Q: What does r2SCAN meta-GGA give for Fe₇Rh (Im3̄m, no. 229)?
A: The energy of formation is -0.07 eV/atom.

Task: estimate the r2SCAN+rVV10 result for CaFe₂As₂ (I4/mmm, no. 139).
Answer: energy of formation -0.58 eV/atom

Q: What does r2SCAN+rVV10 give for Dion–Jacobson RbCa₂Ta₃O₁₀?
A: The shear modulus is 40 GPa and the Young's modulus is 106 GPa.

Q: What does r2SCAN+U give for LiVPO₄ (Cmcm, no. 63)?
A: The density is 3.59 g/cm³ and the energy above competing phases is -9 meV/atom.

In the lab, BaCoO3 (BaNiO3 type, P63/mmc) shows a density of 6.1 g/cm³.
Q: What does r2SCAN+U give for BaCoO3 (C2/c)?
A: The density is 6.08 g/cm³ and the energy above competing phases is -33 meV/atom.

Task: estimate the r2SCAN+U+rVV10 result for Cs₂NaFeCl₆ (R3m, no. 160).
Answer: energy of formation -1.77 eV/atom

Q: What does r2SCAN meta-GGA give for Gd₄PdO₇ (C2/m, no. 12)?
A: The net moment is 0.00 μB/atom.

Task: estimate the r2SCAN meta-GGA result for NaAl(CO₃)₂ (P3̄1c, no. 163).
Answer: density 2.88 g/cm³, energy above competing phases 6 meV/atom and cohesive energy 5.77 eV/atom

Task: estimate the r2SCAN meta-GGA result for Ca₆PbBiO₂ (Fm3̄m, no. 225).
Answer: bulk modulus 57 GPa

Task: estimate the r2SCAN meta-GGA result for NaYS₂ (C2/m, no. 12).
Answer: shear modulus 38 GPa and Young's modulus 92 GPa

Q: What does r2SCAN+rVV10 give for CsFeSnS₃ (Fmmm, no. 69)?
A: The density is 4.12 g/cm³, the energy above competing phases is 45 meV/atom and the cohesive energy is 3.93 eV/atom.

Task: estimate the HSE06 hybrid DFT result for LiAuS (Cmme, no. 67).
Answer: calculated band gap 2.03 eV

Q: What does r2SCAN+rVV10 give for BaMg₅Sb₄ (I4̄m2, no. 119)?
A: The volume is 29.8 Å³/atom.

Q: What does DFT (PBE) give for ZrCoP (Pnma, no. 62)?
A: The calculated band gap is 0.00 eV.

When Pb2OF2 (P42/nmc) is measured, the volume is 19.02 Å³/atom (diffraction).
Q: What does r2SCAN+rVV10 give for Pb₂OF₂ (P4₂/nmc, no. 137)?
A: The volume is 18.6 Å³/atom.

Task: estimate the r2SCAN meta-GGA result for RbLiMoO₄ (R3c, no. 161).
Answer: energy of formation -2.30 eV/atom

Q: What does HSE06 hybrid DFT give for TlAgS (P4/nmm, no. 129)?
A: The calculated least direct gap is 1.43 eV.

Q: What does r2SCAN meta-GGA give for HfFeSi (Pnma, no. 62)?
A: The largest atomic moment is 2.25 μB, the magnetisation is 0.52 T, the size of the spin polarisation at Fermi level is 70 % and the lead of parallel spins over the best other order is 30 meV per magnetic atom.

Q: What does HSE06 hybrid DFT give for Ag₄BaS₃ (P4/mmm, no. 123)?
A: The calculated least direct gap is 1.02 eV.

Q: What does DFT (PBEsol) give for CsFeUO5 (P-3m1)?
A: The calculated least direct gap is 1.24 eV.

Q: What does r2SCANh give for BaLu₂S₄ (Pnma, no. 62)?
A: The net moment is 0.00 μB/atom.

Task: estimate the r2SCAN+rVV10 with independent particles and G0W0's gap, at long wavelengths result for spinel Y₂CdSe₄ (Fd3̄m, no. 227) (gap: G0W0, wavelength: 589, thickness: 500).
Answer: long-wave refractive index by independent particles 2.41 and long-wave birefringence by independent particles 0.000

Task: estimate the r2SCAN meta-GGA result for NaYBeF₆ (P2₁/m, no. 11).
Answer: volume 12.3 Å³/atom

Q: What does r2SCAN meta-GGA give for Cu₃ScSe₃ (C2/m, no. 12) (spin-unpolarized)?
A: The volume is 18.8 Å³/atom.

Q: What does DFT (PBEsol) give for MnPt(CN)₃ (C2/m, no. 12)?
A: The largest atomic moment is 3.68 μB, the magnetisation is 0.00 T and the lead of parallel spins over the best other order is -96 meV per magnetic atom.

Task: estimate the r2SCAN meta-GGA result for Cs₂Cu₄ClF₁₁ (C2, no. 5).
Answer: calculated least direct gap 0.07 eV

Q: What does r2SCAN meta-GGA give for Hf₅Ni₄Rh₂As₆ (Cm, no. 8)?
A: The energy of formation is -0.83 eV/atom.

In the lab, BeBr2 (Ibam) shows a formation enthalpy of -355.6 kJ/mol (298 K).
Q: What does HSE06+D3 give for BeBr2 (Pmc21)?
A: The energy of formation is -1.07 eV/atom.

In the lab, BiMnO3 (monoclinic distorted perovskite, C2/c) shows a band gap of 0.9 eV (powder, soft X-ray emission and absorption).
Task: estimate the HSE06 hybrid DFT result for BiMnO3 (Pnma).
Answer: calculated band gap 2.80 eV

Task: estimate the r2SCANh result for AcGaO₃ (Pm3̄m, no. 221).
Answer: volume 12.2 Å³/atom

Task: estimate the r2SCAN with spin-orbit coupling result for ordered CsSn₀.₅Ge₀.₅Cl₃ (Fm3̄m, no. 225).
Answer: spin splitting at the valence edge in r2SCAN 0.000 meV, Rashba coefficient of the valence edge in r2SCAN 0.00 eV Å, split-off energy of the conduction edge in r2SCAN 0.369 eV, spin splitting at the conduction edge in r2SCAN 0.000 meV and Rashba coefficient of the conduction edge in r2SCAN 0.00 eV Å

Q: What does r2SCAN+D4 give for ordered MoNI₀.₅Cl₂.₅ (P1̄, no. 2)?
A: The density is 3.31 g/cm³ and the energy above competing phases is 111 meV/atom.